Compound & Symmetry & Method & Calculated band gap [eV] & experiment \\
\hline
KLi3SiS4 & P-1 & r2SCAN & 4.07 & - \\
Cr$_2$V$_2$OF$_6$ & Fd-3m & HSE06 & 2.16 & - \\
FrGaH$_3$ & C2/m & HSE06 & 3.76 & - \\
C$_{26}$H$_{31}$NO$_4$ & P1 & HSE06 & 4.52 & - \\
ZnV$_3$O$_8$ & Cm & HSE06 & 1.69 & - \\
FeAs$_4$ & C222$_1$ & HSE06 & 1.50 & - \\
Sr$_2$Ni$_2$Ge & C2/c & HSE06 & 0.00 & - \\
ZnO & Pbca & r2SCAN & 1.24 & ZnO (P63mc): band gap = 3.37 eV (powder, 10 K, photoluminescence) \\
C18H20CdN6O8 & P-1 & HSE06 & 4.03 & - \\
LiGeTaO$_5$ & P2$_1$/c & HSE06 & 5.56 & - \\
SrTi$_8$S$_{16}$ & P-3m1 & HSE06 & 0.00 & - \\
Ca$_2$NiPd$_3$As$_4$ & P-4m2 & HSE06 & 0.00 & - \\